DFT results

r2SCAN+rVV10 predicts that C₁₄H₉ClN₂O₂S (space group P1̄, No. 2) has an electron DOS effective mass of 10 mₑ, an effective conduction band density of states (300 K) of 8.2e+20 cm^-3, an energy separation to the next conduction band of 0.04 eV, a m_h* of 21 mₑ, a density of states effective mass of holes of 15 mₑ and a valence-band effective DOS at 300 K of 1.4e+21 cm^-3.
r2SCAN+rVV10 predicts that C14H17N5 (space group P-1) has an electron DOS effective mass of 2.2 mₑ, an effective conduction band density of states (300 K) of 8.4e+19 cm^-3, an energy separation to the next conduction band of 0.00 eV, a m_h* of 14 mₑ, a density of states effective mass of holes of 8.9 mₑ and a valence-band effective DOS at 300 K of 6.7e+20 cm^-3.
r2SCAN meta-GGA predicts that BaCa₃Ge₂ (space group Pmc2₁, No. 26) has an electron DOS effective mass of 0.32 mₑ, an effective conduction band density of states (300 K) of 4.6e+18 cm^-3, an energy separation to the next conduction band of 0.64 eV, a m_h* of 0.77 mₑ, a density of states effective mass of holes of 1.5 mₑ and a valence-band effective DOS at 300 K of 4.6e+19 cm^-3.
r2SCAN meta-GGA gives RbCdHfF₇ (space group Cmcm, No. 63) an electron DOS effective mass of 0.59 mₑ, an effective conduction band density of states (300 K) of 1.1e+19 cm^-3, an energy separation to the next conduction band of 0.98 eV, a m_h* of 20 mₑ, a density of states effective mass of holes of 17 mₑ and a valence-band effective DOS at 300 K of 1.8e+21 cm^-3.
r2SCAN+rVV10 predicts that RaSrCl₄ (space group P4/mmm, No. 123) has an electron DOS effective mass of 0.48 mₑ, an effective conduction band density of states (300 K) of 8.2e+18 cm^-3, an energy separation to the next conduction band of 0.75 eV, a m_h* of 1.8 mₑ, a density of states effective mass of holes of 4.5 mₑ and a valence-band effective DOS at 300 K of 2.4e+20 cm^-3.
r2SCAN+U predicts that Ti2Sn(PO4)3 (space group R-3c) has an electron DOS effective mass of 7.3 mₑ, an effective conduction band density of states (300 K) of 5e+20 cm^-3, a spacing of the two lowest conduction bands in the spin channel of the CBM of 0.00 eV, a spin splitting between the conduction band edges of 1.18 eV, a m_h* of 6.9 mₑ and a density of states effective mass of holes of 6.1 mₑ.
r2SCAN meta-GGA predicts that Ca₃FeN₃ (space group Cmcm, No. 63) has an electron DOS effective mass of 7.6 mₑ, an effective conduction band density of states (300 K) of 5.3e+20 cm^-3, a spacing of the two lowest conduction bands in the spin channel of the CBM of 0.00 eV, a m_h* of 1.7 mₑ, a density of states effective mass of holes of 3.2 mₑ and a valence-band effective DOS at 300 K of 1.5e+20 cm^-3.
r2SCAN meta-GGA gives Cs₂TaF₇ (space group C2/c, No. 15) an electron DOS effective mass of 19 mₑ, an effective conduction band density of states (300 K) of 2e+21 cm^-3, an energy separation to the next conduction band of 0.00 eV, a m_h* of 30 mₑ, a density of states effective mass of holes of 19 mₑ and a valence-band effective DOS at 300 K of 2e+21 cm^-3.
r2SCAN+U predicts that NbVMoO₆ (space group C2/c, No. 15) has an electron DOS effective mass of 0.88 mₑ, an effective conduction band density of states (300 K) of 2.1e+19 cm^-3, a spacing of the two lowest conduction bands in the spin channel of the CBM of 0.51 eV, a spin splitting between the conduction band edges of 1.05 eV, a m_h* of 3.0 mₑ and a density of states effective mass of holes of 3.3 mₑ.
r2SCAN+rVV10 gives Tl2SrSe2 (space group R-3m) an electron DOS effective mass of 1.5 mₑ, an effective conduction band density of states (300 K) of 4.8e+19 cm^-3, an energy separation to the next conduction band of 0.14 eV, a m_h* of 0.37 mₑ, a density of states effective mass of holes of 0.36 mₑ and a valence-band effective DOS at 300 K of 5.4e+18 cm^-3.
r2SCAN+rVV10 gives Li₂CaGeCl₆ (space group C2/c, No. 15) an electron DOS effective mass of 7.8 mₑ, an effective conduction band density of states (300 K) of 5.4e+20 cm^-3, an energy separation to the next conduction band of 0.00 eV, a m_h* of 4.0 mₑ, a density of states effective mass of holes of 6.4 mₑ and a valence-band effective DOS at 300 K of 4e+20 cm^-3.
r2SCAN+rVV10 predicts that CsLiAc₂S₄ (space group Cmcm, No. 63) has an electron DOS effective mass of 0.76 mₑ, an effective conduction band density of states (300 K) of 1.7e+19 cm^-3, an energy separation to the next conduction band of 0.00 eV, a m_h* of 2.3 mₑ, a density of states effective mass of holes of 4.1 mₑ and a valence-band effective DOS at 300 K of 2.1e+20 cm^-3.
r2SCAN+rVV10 predicts that PbIrCl₆ (space group P1̄, No. 2) has an electron DOS effective mass of 8.0 mₑ, an effective conduction band density of states (300 K) of 5.7e+20 cm^-3, a spacing of the two lowest conduction bands in the spin channel of the CBM of 0.03 eV, a m_h* of 2.0 mₑ, a density of states effective mass of holes of 3.2 mₑ and a valence-band effective DOS at 300 K of 1.5e+20 cm^-3.
r2SCAN meta-GGA predicts that NaBeH₃ (space group P2₁/c, No. 14) has an electron DOS effective mass of 2.4 mₑ, an effective conduction band density of states (300 K) of 9.1e+19 cm^-3, an energy separation to the next conduction band of 0.00 eV, a m_h* of 2.2 mₑ, a density of states effective mass of holes of 5.4 mₑ and a valence-band effective DOS at 300 K of 3.2e+20 cm^-3.
r2SCAN+U gives CrPaTiO6 (space group P-31c) an electron DOS effective mass of 5.9 mₑ, an effective conduction band density of states (300 K) of 3.6e+20 cm^-3, a spacing of the two lowest conduction bands in the spin channel of the CBM of 0.00 eV, a spin splitting between the conduction band edges of 0.43 eV, a m_h* of 2.9 mₑ and a density of states effective mass of holes of 2.9 mₑ.
r2SCAN meta-GGA gives BaZn₃ScGaO₇ (space group P6₃mc, No. 186) an electron DOS effective mass of 0.35 mₑ, an effective conduction band density of states (300 K) of 5.2e+18 cm^-3, an energy separation to the next conduction band of 1.51 eV, a m_h* of 3.2 mₑ, a density of states effective mass of holes of 7.4 mₑ and a valence-band effective DOS at 300 K of 5.1e+20 cm^-3.
r2SCAN+U predicts that Ni₂ScAsO₆ (space group R3, No. 146) has an electron DOS effective mass of 2.2 mₑ, an effective conduction band density of states (300 K) of 8.3e+19 cm^-3, a spacing of the two lowest conduction bands in the spin channel of the CBM of 0.33 eV, a spin splitting between the conduction band edges of 0.15 eV, a m_h* of 7.0 mₑ and a density of states effective mass of holes of 11 mₑ.
r2SCAN meta-GGA gives PtSi₃As₂ (space group P1, No. 1) an electron DOS effective mass of 0.36 mₑ, an effective conduction band density of states (300 K) of 5.4e+18 cm^-3, an energy separation to the next conduction band of 0.77 eV, a m_h* of 0.32 mₑ, a density of states effective mass of holes of 0.70 mₑ and a valence-band effective DOS at 300 K of 1.5e+19 cm^-3.
r2SCAN meta-GGA gives Na₂LiP (space group P6₃/mmc, No. 194) an electron DOS effective mass of 0.20 mₑ, an effective conduction band density of states (300 K) of 2.3e+18 cm^-3, an energy separation to the next conduction band of 2.63 eV, a m_h* of 1.2 mₑ, a density of states effective mass of holes of 4.5 mₑ and a valence-band effective DOS at 300 K of 2.4e+20 cm^-3.
r2SCAN+rVV10 gives CsCeS₂ (space group P6₃/mmc, No. 194) an electron DOS effective mass of 1.0 mₑ, an effective conduction band density of states (300 K) of 2.6e+19 cm^-3, a spacing of the two lowest conduction bands in the spin channel of the CBM of 0.14 eV, a spin splitting between the conduction band edges of 0.14 eV, a m_h* of 37 mₑ and a density of states effective mass of holes of 20 mₑ.
r2SCAN+rVV10 gives germanium monosulfide (space group P4/m, No. 83) an electron DOS effective mass of 1.1 mₑ, an effective conduction band density of states (300 K) of 2.9e+19 cm^-3, an energy separation to the next conduction band of 0.68 eV, a m_h* of 2.3 mₑ, a density of states effective mass of holes of 5.1 mₑ and a valence-band effective DOS at 300 K of 2.9e+20 cm^-3. Measurements on GeS (orthorhombic layered, Pnma) find a hole mass of 1.59 m_e (along b, 77 K, ARPES).
r2SCAN+rVV10 gives C2H6N4O4PRb (space group Fdd2) an electron DOS effective mass of 19 mₑ, an effective conduction band density of states (300 K) of 2.1e+21 cm^-3, an energy separation to the next conduction band of 0.00 eV, a m_h* of 19 mₑ, a density of states effective mass of holes of 15 mₑ and a valence-band effective DOS at 300 K of 1.5e+21 cm^-3.
r2SCAN+rVV10 gives Cs₂PbNb₆Cl₁₈ (space group R3̄, No. 148) an electron DOS effective mass of 19 mₑ, an effective conduction band density of states (300 K) of 2e+21 cm^-3, an energy separation to the next conduction band of 0.00 eV, a m_h* of 8.9 mₑ, a density of states effective mass of holes of 5.2 mₑ and a valence-band effective DOS at 300 K of 2.9e+20 cm^-3.
r2SCAN+rVV10 predicts that Tl₂ZnGeCl₆ (space group R3̄, No. 148) has an electron DOS effective mass of 0.76 mₑ, an effective conduction band density of states (300 K) of 1.7e+19 cm^-3, an energy separation to the next conduction band of 1.64 eV, a m_h* of 0.87 mₑ, a density of states effective mass of holes of 2.3 mₑ and a valence-band effective DOS at 300 K of 8.7e+19 cm^-3.